Calculated properties

According to r2SCAN, Sr2ZrSnO6 (space group I4/m, No. 87) (biaxially strained by +2.25% in the (001) plane) has a lattice parameter a of 5.872 Å, a length of lattice vector c of 8.173 Å, a density of 5.671 g/cm³, a mean distance to the closest neighbouring atom of 2.186 Å, a shortest Zr–neighbor distance in the first coordination shell of 2.057 Å and a d_max from Zr to its first coordination shell of 2.120 Å.
According to PBE, CuPt-ordered In0.5Ga0.5Sb (space group R3m, No. 160) (uniaxial strain ε = +1.2% along [0001]) has a lattice parameter a of 4.535 Å, a length of lattice vector c of 22.57 Å, a density of 5.303 g/cm³, a mean distance to the closest neighbouring atom of 2.751 Å, a shortest In–neighbor distance in the first coordination shell of 2.828 Å and a d_max from In to its first coordination shell of 2.887 Å.
According to PBEsol, MgCdSn2O6 (space group R3) (+0.5% biaxial strain in the (0001) plane) has a lattice parameter a of 5.424 Å, a length of lattice vector c of 14.36 Å, a density of 6.399 g/cm³, a mean distance to the closest neighbouring atom of 2.076 Å, a shortest Mg–neighbor distance in the first coordination shell of 2.088 Å and a d_max from Mg to its first coordination shell of 2.202 Å.
At the PBEsol level, InBPAs (space group R3m, No. 160) shows a lattice parameter a of 3.740 Å, a length of lattice vector c of 19.01 Å, a density of 5.008 g/cm³ and a mean distance to the closest neighbouring atom of 2.141 Å.
According to PBE, TaZn2 (space group Fd-3m, No. 227) (uniaxial strain ε = -0.5% along [111]) has a lattice parameter a of 7.092 Å, a density of 11.61 g/cm³, a mean distance to the closest neighbouring atom of 2.646 Å, a shortest Zn–neighbor distance in the first coordination shell of 2.502 Å, a d_max from Zn to its first coordination shell of 2.513 Å and a mean transverse strain ε_trans of 0.126 %.
According to r2SCAN, ZrTaNb4N6 (space group C2/m, No. 12) (biaxially strained by +1% in the (100) plane) has a lattice parameter a of 16.16 Å, a unit cell dimension b of 3.163 Å, a length of lattice vector c of 5.490 Å, a density of 9.082 g/cm³, a mean distance to the closest neighbouring atom of 2.203 Å and a shortest Zr–neighbor distance in the first coordination shell of 2.180 Å.
At the PBE level, NiAg (space group R-3m) (+1% biaxial strain in the (11-20) plane) shows a lattice parameter a of 2.756 Å, a length of lattice vector c of 13.35 Å, a density of 9.537 g/cm³, a mean distance to the closest neighbouring atom of 2.719 Å, a shortest Ag–neighbor distance in the first coordination shell of 2.719 Å and a d_max from Ag to its first coordination shell of 2.756 Å.
According to PBEsol, Mg3Ru2 (space group P4132, No. 213) has a lattice parameter a of 6.883 Å, a density of 5.604 g/cm³ and a mean distance to the closest neighbouring atom of 2.688 Å. When it is measured, a = 6.935 Å (293 K, diffraction).
At the PBE level, PtNi2 (space group I4/mmm, No. 139) shows a lattice parameter a of 2.682 Å, a length of lattice vector c of 10.55 Å, a density of 13.68 g/cm³ and a mean distance to the closest neighbouring atom of 2.531 Å.
According to r2SCAN, ordered Ge1.5Si1.5N4 (space group P31c, No. 159) (biaxially strained by +3% in the (0001) plane) has a lattice parameter a of 8.196 Å, a length of lattice vector c of 5.695 Å, a density of 4.151 g/cm³, a mean distance to the closest neighbouring atom of 1.782 Å, a shortest N–neighbor distance in the first coordination shell of 1.749 Å and a d_max from N to its first coordination shell of 1.900 Å.
At the PBEsol level, HfW2Mo3N6 (space group P-3m1, No. 164) (P = 6 GPa) shows a lattice parameter a of 2.842 Å, a length of lattice vector c of 17.09 Å, a density of 12.75 g/cm³, a mean distance to the closest neighbouring atom of 2.160 Å, a shortest Mo–neighbor distance in the first coordination shell of 2.147 Å and a d_max from Mo to its first coordination shell of 2.183 Å.
At the PBEsol level, SnGe2SiO8 (space group Pm, No. 6) (uniaxial strain ε = -3% along [010]) shows a lattice parameter a of 4.482 Å, a unit cell dimension b of 2.835 Å, a length of lattice vector c of 9.055 Å, a density of 6.062 g/cm³, a mean distance to the closest neighbouring atom of 1.856 Å and a shortest Si–neighbor distance in the first coordination shell of 1.788 Å.